Calculated properties

| compound | symmetry | system | method | remark | result | observed |
|---|---|---|---|---|---|---|
| alpha-NiS | - | - | PET-OMAD-S (machine-learned potential) | - | V/N 12.7 A^3/atom | volume = 13.71 Å³/atom (300 K, diffraction) |
| Co₂Mn(0001) | P-3m1, trigonal | thickness t = 17.8 Å | DFT-PBEsol | doubtful | mean nearest-neighbour distance 2.383 Å; slab thickness d between the centres of the outermost atoms 15.69 Å; shortest interatomic distance 2.357 Å | - |
| TiZrHfN₃ | P3m1, trigonal | - | DFT-PBEsol | without LO-TO splitting | ω_max(Γ) 559 cm⁻¹ | - |
| CrCuBr₄ | P2/m, monoclinic | S substitutional on Br (S_Br) (next to 1 Cr and 2 Cu), 1-in-16 replacement | rVV10 | - | unit-cell parameter a 5.996 Å; lattice constant b 3.698 Å; length of lattice vector c 6.671 Å; average bond length at the dopant site (3 nearest neighbors) 2.267 Å; per-atom volume change ΔV/V_0 -0.909 % | - |
| Mg2Cd2HgSSe4 | Pm | - | DFT-PBEsol | - | D_calc 5.095 g/cm³; mean nearest-neighbour distance 2.564 Å; unit-cell parameter a 7.310 Å; lattice constant b 4.249 Å; length of lattice vector c 17.40 Å; β (conventional cell) 97.64 ° | - |
| hexagonal close-packed La(0001) | - | thickness t = 8.9 Å | DFT (r2SCAN) | - | mean nearest-neighbour distance 3.712 Å; slab thickness d between the centres of the outermost atoms 5.968 Å; shortest interatomic distance 3.712 Å | - |
| Sn₂Zr₂Se₅S₃ | - | ultrathin sheet | hybrid DFT (HSE06) | doubtful: it includes the strain energy of another functional's geometry | ΔE_mix vs. isostructural 2D ZrSnS₄ and 2D ZrSnSe₄ -3.268 meV atom⁻¹ | - |
| rock-salt InN(001) | Fm-3m, cubic | thickness t = 4.7 Å | DFT (LDA) | doubtful: it includes the strain energy of another functional's geometry | surface energy σ 1.12 J/m^2 | - |
| SiSn | Pmma, orthorhombic | - | DFT-PBE | - | bulk modulus B_0 54 GPa | - |
| TiSiO₄(110) | I4₁md, tetragonal | thickness t = 8.8 Å | DFT-PBE | - | surface energy σ 0.52 J/m^2 | - |
| SnSiO₄ | P2₁/c, monoclinic | - | DFT-PBEsol | - | unit-cell parameter a 5.274 Å; lattice constant b 4.552 Å; length of lattice vector c 5.286 Å; D_calc 5.931 g/cm³; mean nearest-neighbour distance 1.820 Å; β (conventional cell) 111.5 ° | - |
| Pd₂SrGe₂(100) | I4/mmm, tetragonal | thickness t = 4.4 Å | DFT (r2SCAN) | - | work function φ 3.71 eV | - |
| TiZrO₄(001) | P2/c, monoclinic | thickness t = 10.2 Å | hybrid DFT (HSE06) | - | computed electronic band gap 3.82 eV | bulk TiZrO4 (alloy, Pbcn): band gap = 3.65 eV (diffuse reflectance at room temperature) |
| rock-salt VC | - | S substitutional on C (S_C), 1-in-16 replacement | WC | doubtful: it includes the strain energy of another functional's geometry | substitution energy E_sub 0.24 eV | - |
| HfZrO4 | P-4m2 | neutral Hf-on-Zr antisite, 24-atom cell | DFT-PBE | - | mean outward NN displacement Δr around the defect -0.017 Å; maximum host-atom displacement 0.017 Å | - |
| alpha-GeSe | - | ultrathin sheet, N = 3 layers | DFT-PBEsol | - | ionization potential (IP) 4.58 eV | GeSe (orthorhombic layered, Pnma): ionisation energy = 5.48 eV (XPS) |